DFT results

Q: What does PBE give for tetragonal HgTh$_2$ (space group I4/mcm, No. 140)?
A: The density is 12.35 g/cm3, the ΔE vs. competing phases is 14 meV/atom, the energy of cohesion is 4.40 eV per atom and the density of states at the Fermi level is 1.19 per eV per atom.

Task: estimate the r2SCAN result for PaUAs4 (space group Pmma).
Answer: density 9.66 g/cm3, ΔE vs. competing phases -5 meV/atom, energy of cohesion 4.87 eV per atom and density of states at the Fermi level 0.42 per eV per atom

Task: estimate the r²SCAN+rVV10 result for trigonal MgCaCs$_2$Cl$_6$ (space group P$\bar{3}$m1, No. 164).
Answer: density 3.04 g/cm3, ΔE vs. competing phases 36 meV/atom and energy of cohesion 3.83 eV per atom

Q: What does r²SCAN, against HSE06's band edges give for a Na atom occupying a Ca lattice site in rhombohedral Ca$_4$S$_3$F$_2$ (space group R$\bar{3}$m, No. 166)?
A: The E$_C$ − E$_D$ is 3.93 eV, the E$_A$ − E$_V$ is 0.58 eV and the deepest defect transition level, from the nearer of the VBM and CBM is 0.58 eV.

Q: What does r2SCAN give for monoclinic Mo$_7$Zr$_3$S$_{18}$ (space group Cm, No. 8)?
A: The formation enthalpy is -1.16 eV per atom.

Q: What does r²SCAN+rVV10 give for CoTiTe (space group F-43m)?
A: The maximum on-site magnetic moment is 0.42 μB, the volume magnetization μ$_{0M}$ is 0.13 T, the abs(P(E$_F$)) is 41 % and the FM stabilisation energy against the most favourable competing order is 3.4 meV per magnetic atom.

Q: What does HSE06 give for trigonal YLiTe$_2$ (space group P$\bar{3}$m1, No. 164)?
A: The computed bandgap energy is 1.58 eV.

Task: estimate the r²SCAN+rVV10 result for the orthorhombic PbNi$_2$Y$_2$(0 4 1) surface (space group Cmmm, No. 65) (without spin polarization).
Answer: specific surface energy 1.29 J/m2

Task: estimate the r2SCAN result for NaCl-type BaSe.
Answer: formation enthalpy -2.39 eV per atom
Experimentally, it has a formation enthalpy of -1.93 eV/atom (298.15 K).

Task: estimate the HSE06 result for orthorhombic VLaSr$_2$O$_6$ (space group Cmc2$_1$, No. 36).
Answer: computed bandgap energy 4.11 eV

Task: estimate the r²SCAN Berry phase and orbital centroids result for hBN with C on B(0,0) B(1,1) N(0,0) and Be on B(1,0) at (+3, +3)% strain.
Answer: Stark difference dipole 2.33 D

Q: What does VASP (PBEsol) give for CuInSe2, doped with 10^18 cm⁻³ Zn, grown at 950 °C with anion share 0.8 and copper share 0.5 (remark: in holes, at the solubility limit)?
A: The common logarithm of the doping limit per cubic centimetre is 20.86.

Task: estimate the r²SCAN+rVV10 result for the monoclinic WS$_3$(1 0 $\bar{1}$) surface (space group P2$_1$/m, No. 11).
Answer: workfunction 5.82 eV

Q: What does r2SCAN give for monoclinic Sr$_2$CaB$_2$O$_6$ (space group C2/m, No. 12)?
A: The density is 4.01 g/cm3, the ΔE vs. competing phases is 3 meV/atom and the energy of cohesion is 6.30 eV per atom.

Task: estimate the LDA result for rock-salt HfN (compare: structure).
Answer: volume in the local-density approximation 11.15 Å^3/atom and formation energy in the local density approximation -2.106 eV per atom
When it is measured, the volume is 11.53 Å³/atom (diffraction) and the formation enthalpy is -1.91 eV/atom (B1, 298 K).

Q: What does r²SCAN+rVV10 give for the monoclinic ReTaO$_6$(0 0 1) surface (space group P2$_1$, No. 4)?
A: The specific surface energy is 0.47 J/m2.

Task: estimate the DFT code (PBEsol) result for SiO2: α-quartz with 1 O and 1 H added, in charge state +1, structure 42fbfe.
Answer: energy change from the start -0.13 eV

Q: What does r2SCAN give for orthorhombic PdNa$_2$As$_2$ (space group Cmcm, No. 63)?
A: The density is 4.40 g/cm3 and the energy of cohesion is 2.93 eV per atom.

Q: What does r2SCAN give for kieserite (MgSO$_4$·H$_2$O)?
A: The formation enthalpy is -1.80 eV per atom.
As measured, MgSO4·H2O (C2/c) has a formation enthalpy of -1602.1 kJ/mol for MgSO4(H2O) (kieserite, 298 K).

Task: estimate the r2SCAN result for trigonal BaNa$_2$O$_2$ (space group P$\bar{3}$m1, No. 164).
Answer: magnetic moment 0.00 μB per atom

Task: estimate the r²SCAN+rVV10 result for tetragonal LiRbS (space group P4/nmm, No. 129).
Answer: magnetic moment 0.00 μB per atom

Q: What does r2SCAN give for cubic Ag$_2$SeO$_4$ (space group Fd$\bar{3}$m, No. 227)?
A: The formation enthalpy is -0.52 eV per atom.
Measurements on Ag2SeO4 (Fddd) find a formation enthalpy of -0.623 eV per atom.

Task: estimate the r²SCAN+rVV10 result for the (0001) surface of Ba2TeI2 (space group P-3m1).
Answer: specific surface energy 0.08 J/m2

Task: estimate the r2SCAN result for tetragonal Mn$_2$YSi$_2$ (space group I4/mmm, No. 139).
Answer: magnetic moment 0.00 μB per atom